Crystal  Symmetry  System  Functional  Remark  Result  lab value
LaIrSbO6  P312  neutral interstitial F (F_i), supercell of 27 atoms  DFT-HSE06  -  N(E) within ~0.4 eV of EF 0.133 states/eV per atom; spin polarisation near the Fermi level -86.54 %; total spin moment ms of the cell 4 μB; maximum local spin moment 0.949 μB  -
LuBiO4 (lutetium bismuth oxide)  C2/c  (010) surface plane, slab thickness = 16.4 Å  r²SCAN+D4  -  ionization energy 7.44 eV  -
CsK2CdF5 (cesium potassium cadmium fluoride)  Immm  (100) surface plane, slab thickness = 8.7 Å  HSEsol  -  E_vac − E_CBM 1.10 eV  -
inverse spinel NiFe2O4  Imma  neutral Fe vacancy (4-fold site), 28-atom cell  DFT-r2SCAN  -  mean outward relaxation of the nearest neighbours around the defect 0.200 Å; largest displacement magnitude among host-lattice atoms 0.284 Å  -
Mg5Pt2 intermetallic  C2/c  (001) surface plane, slab thickness = 7.5 Å  DFT-HSE06  -  work function Φ 3.88 eV  -
Y2Ga2I5Cl3  P1  -  optB86b-vdW  -  calculated Eg 1.69 eV  -
LaPt intermetallic  Fm-3m  (110) surface plane, slab thickness = 12.6 Å  DFT-PBEsol  -  surface formation energy 1.11 J/m^2  -
CdZn7S6Te2  P3m1  -  OFR2  -  calculated largest spacing between adjacent energy levels near the Fermi level 0.318 eV; calculated electronic gap between occupied and empty levels 0.318 eV  -
BiCoO3 (bismuth cobalt oxide)  Pnma  -  DFT-HSE06  -  calculated Eg 1.64 eV  BiCoO3 (tetragonal perovskite, P4mm): band gap 1.7 eV (powder, soft X-ray emission and absorption)
Cs2Al2P2S  C2/m  (110) surface, 11.2 Å film  DFT-r2SCAN  -  ionization energy 3.34 eV  -
PtNb2S4Se2  C2/m  2D form, thickness of 2 layers  r²SCAN+D3(BJ)  -  N(E) within ~0.2 eV of EF 0.166 states/eV per atom  -
CaNi2Pd2Ga6 intermetallic  Amm2  -  DFT-r2SCAN  -  bulk modulus K 115 GPa  -
SrPtAl2 intermetallic  R-3m  (11-20) surface plane, slab thickness = 10.8 Å  DFT-PBEsol  -  work function Φ 3.77 eV  -
ZnCd3SSe2Te  Amm2  -  DFT-r2SCAN  -  bulk modulus K 51 GPa  -
CrAlSe3  P21/m  sheet, 1 layer  rVV10  -  ionization energy 5.71 eV  -
Ag2SnSe2Te  Cm  Bi-for-Te substitution (Bi_Te), 1 out of 6  DFT-HSE06  doubtful: it includes the strain energy of another functional's geometry  substitution energy E_sub 1.24 eV  -
Ba2YZrO6 (barium yttrium zirconium oxide)  C2/m  neutral Zr antisite on the Ba site (Zr_Ba), supercell size: 30 atoms, reference: pure elements  DFT-r2SCAN  -  formation enthalpy -4.72 eV  -
CuTa2O6 (copper tantalum oxide)  Imm2  Co-for-Cu substitution (Co_Cu), 1 out of 4  PBE0  -  calculated electronic gap between occupied and empty levels 3.441 eV; total spin moment ms of the cell 6 μB; maximum local spin moment 2.651 μB  -
Ta2V3Mo intermetallic  R-3m  -  DFT-PBEsol  -  average volume per atom 15.1 Å³/atom  -
Hf2CoCuGe2 (hafnium cobalt copper germanide)  P3m1  (11-20) surface plane, slab thickness = 8.1 Å  DFT-PBEsol  -  N(E) within ~0.2 eV of EF 0.616 states/eV per atom  -
W3SnS7Se  P3m1  -  GFN1-xTB (tight binding)  doubtful: it relaxed to a cell whose proportions differ from the given one's by over 8%  N(E) within ~0.4 eV of EF 0.052 states/eV per atom  -
Sr2AuGe3 (strontium gold germanide)  Fmmm  -  HISS  -  N(E) within ~0.4 eV of EF 0.143 states/eV per atom  -
Au3CuIn2 intermetallic  P4mm  -  MS-B86bl  -  N(E) within ~0.4 eV of EF 0.327 states/eV per atom  -
auricupride (AuCu3)  -  (311) surface plane, slab thickness = 6.7 Å  vdW-DF3-opt2  -  work function Φ 4.85 eV  -